Calculated properties

TaBTe (#166) by rVV10 => second-order elastic constant C33 81.35 GPa, second-order elastic constant C44 26.34 GPa, Poisson's ratio (Hill) 0.225
TiV2S4Se2 (#164) by r²SCAN+rVV10 => second-order elastic constant C13 13.59 GPa, second-order elastic constant C33 40.55 GPa, second-order elastic constant C44 14.49 GPa, largest local magnetic moment (spin contribution) 1.193 μ_B, Poisson's ratio (Hill) 0.258
Pd9In2Sn (#164) by HSE06 => incompressibility 157 GPa
Na2LaBiTe2S2 (#10) by GGA-PBEsol => incompressibility 33 GPa
Zr2GaO (Cm) by MACE-MPA-0 (machine-learned potential) (remark: doubtful: it relaxed to a cell whose proportions differ from the given one's by over 8%) => V/N 16.4 Å³/atom
hexagonal FeGe (P6/mmm), +1.5% biaxial strain in the (10-10) plane by HISS => calculated Eg 0.00 eV [expt.: unstrained FeGe (hexagonal kagome (CoSn type), P6/mmm): band gap 0 eV (metallic, no gap)]
Zr2CuGe (#123) by N12 => DOS near EF (about ±0.2 eV) 0.737 states/eV per atom, Fermi velocity averaged over the Fermi surface 3.053 10⁵ m/s
MgPb2SnS4 (#12), on the lattice of MgPb2SnSe4 by HISS+SOC => calculated Eg 1.14 eV
TaB2 (Pmmn) by GGA-PBEsol => longitudinal sound speed in the polycrystalline material 6.546 km/s, aggregate shear-wave velocity VS 3.773 km/s, Debye temperature from elastic constants 573.3 K [expt.: TaB2 (P6/mmm): Debye temperature 452 K (calorimetric, low-temperature heat capacity)]
Nb2Mo2VCr3C4 (#107) by r²SCAN => V/N 11.4 Å³/atom
HfIr2Cu (#123) by r²SCAN => V/N 14.9 Å³/atom
CaSn2 (#63) by r²SCAN (remark: doubtful) => DOS near EF (about ±0.2 eV) 0.561 states/eV per atom
In2Al3N4As (#160) by MN15-L => DOS near EF (about ±0.2 eV) 0.110 states/eV per atom
Cd3Hg2Se4Te (#8) by Stillinger-Weber (force field) => V/N 29.0 Å³/atom
W4RhAl5 (P4/m), on the lattice of Ru4RhAl5 by WC => DOS near EF (about ±0.2 eV) 0.570 states/eV per atom
Cd3Hg2Te5 (#160) by GGA-PBEsol => isotropic shear modulus μ (Hill approximation) 13.97 GPa, polycrystalline Young's modulus (Hill) 37.68 GPa, second-order elastic constant C11 64.35 GPa, second-order elastic constant C12 32.47 GPa, second-order elastic constant C13 28.08 GPa, second-order elastic constant C33 67.80 GPa
IrNiCu (I4mm), at 10 GPa by GGA-PBEsol => calculated Eg 0.00 eV
Y2AlAg (#225) by optPBE-vdW => E_f -0.41 eV atom⁻¹
TaOCl2Br (#12) by HSE06+D3(BJ) => V/N 23.4 Å³/atom
BaLa2Fe (#160) by rev-vdW-DF2 => calculated Eg 0.00 eV
Fe5Ni (P4/mmm), +3% uniaxial strain along [001], other dimensions held by PET-OMat-S (machine-learned potential) (remark: not the ground state) => lowest optical phonon frequency at Γ (imaginary shown as negative) 70.72 cm^-1
PdZn5 (P2/m) by PET-OMAD-S (machine-learned potential) => V/N 13.7 Å³/atom
InB3N4 (#215) by GFN1-xTB (tight binding) => directionally averaged hole effective mass (harmonic mean) 1.077 m_e, isotropic shear modulus μ (Hill approximation) 123.6 GPa, polycrystalline Young's modulus (Hill) 318.2 GPa, second-order elastic constant C11 382.2 GPa, second-order elastic constant C12 182.7 GPa
Rb2Li4PSb (#25) by HISS+SOC => effective mass of electrons 0.28 m_e
TiMo2NbC2 (#6) by MACE-MPA-0 (machine-learned potential) => isotropic shear modulus μ (Hill approximation) 81.60 GPa, polycrystalline Young's modulus (Hill) 220.1 GPa, Poisson's ratio (Hill) 0.349, longitudinal sound speed in the polycrystalline material 6.763 km/s, aggregate shear-wave velocity VS 3.260 km/s, Debye temperature from elastic constants 465.7 K
Ba2RuZnO6 (#225), -1% uniaxial strain along [111] by r²SCAN (remark: not the ground state) => DOS near EF (about ±0.2 eV) 0.502 states/eV per atom, degree of spin polarisation around EF 100 %, largest local magnetic moment (spin contribution) 1.187 μ_B, strain energy 0.865 meV per atom, axial stress under uniaxial loading (tensile positive) -2.140 GPa
PdPbF6 (#148), -1% biaxial strain in the (0001) plane by r²SCAN (remark: doubtful: two programs disagree under PBEsol) => V/N 15.3 Å³/atom
Be2Ta (#191) by HISS => V/N 11.2 Å³/atom
ScPd5Sb (P4/mmm) by mBEEF => V/N 16.9 Å³/atom
rubidium hexafluoroiridate(V) (RbIrF6) (#166), on the lattice of KIrF6 by mTASK => largest local magnetic moment (spin contribution) 1.431 μ_B
Ti3AlC (Pm-3m) by PET-OMAD-S (machine-learned potential) => E_f -0.64 eV atom⁻¹
CdBeSSe (#156) by r²SCAN+rVV10 => calculated minimum direct band gap 1.306 eV